Experiment gives bulk Cd2ZnSe3 (alloy, P63mc) a band gap of 1.99 eV (295 K, photoluminescence). Calculations on the (11-20) surface of Cd2ZnSe3 in P3m1 (8.4 Å film) with HSE06 yield a calculated energy gap of 2.38 eV.

With GW (G₀W₀@r2SCAN), we obtain for Cd₂Si₂AsP₃ in C2, #5 a calculated energy gap of 1.89 eV.

With HSE06, we obtain for a (001) thin film of Zn₃Hf₂ (roughly 8 Å in thickness, outermost Zn sites occupied by Hg) a calculated energy gap of 0.00 eV.

With PBEsol+DMFT, we obtain for NiCoFe in P4/mmm, #123 a calculated energy gap of 0.00 eV.